Computed values

We ran r2SCAN+rVV10 on V(Ag)[0] (site 1 of 2) in MnAu12Ag3 (space group P4/mmm, #123) (32-atom cell) and found that its density of states within about 0.4 eV of the Fermi energy is 0.315 states/eV per atom, its near-E_F spin polarization is -7.05 %, its net magnetic moment of the simulation cell (spin only) is 9.355 Bohr magnetons and its max. atomic spin moment m_s is 4.486 Bohr magnetons.

We ran DFT (LDA) on SrMgSe2 (space group R-3m) and found that its orientationally averaged effective hole mass (harmonic average) is 0.344 m₀.

We ran WC on Zr(Ti) (site 2 of 3) in Ti7VC4 (space group R3m, #160) (14.3% Zr) and found that its density of states within about 0.4 eV of the Fermi energy is 0.645 states/eV per atom.

We ran r2SCAN+rVV10 on MgLa2MnO6 (space group R-3, #148) and found that its max. atomic spin moment m_s is 2.585 Bohr magnetons.

When C(N)[0] (site 2 of 2) in ordered Hf3.5Ti0.5C3N (space group Cm, #8) (32-atom cell, from the pure elements) is calculated with DFT-HSE06 (remark: doubtful: it includes the strain energy of another functional's geometry), the E_f is 1.70 eV.

We ran DFT-HSE06 on the (1 1 0) facet of Ag2SnTiS4 (space group Pmn21, #31) (10.5 Å film) and found that its calculated energy gap is 2.22 eV.

We ran DFT-r2SCAN on Ga2GeO5 (space group Cmcm) and found that its calculated smallest direct gap is 3.633 eV.

When Hg(Ga) (site 3 of 6) in Ga6TeSe2S3 (space group P3m1, #156) (1 in 18) is calculated with MACE-MPA-0+D3(BJ) (machine-learned potential), the energy of substitution is 1.05 eV.

When ZrIrSb (space group P-42m, #111) is calculated with PET-OMat-S (machine-learned potential), the formation energy from the elements is -0.70 eV per atom.

We ran DFT-r2SCAN on the (0001) surface of Ba3AlN3 (space group P63/m) (11.1 Å film) and found that its electron affinity χ is 1.97 eV.

We ran r2SCAN+rVV10 on α-SnSe (space group Pnma, #62) and found that its lattice parameter a is 11.51 Å, its b is 4.116 Å and its lattice constant c is 4.587 Å. In experiments on it, a = 11.502, b = 4.153, c = 4.443 Å (alpha-SnSe, GeS type, orthorhombic Pnma, Pnma setting, powder x-ray diffraction, on the paper's own axes).

When V(Te)[0] in CrNi3Te4 (space group P-43m, #215) (32-atom cell) is calculated with DFT-PBEsol (remark: doubtful), the net magnetic moment of the simulation cell (spin only) is 1.025 Bohr magnetons.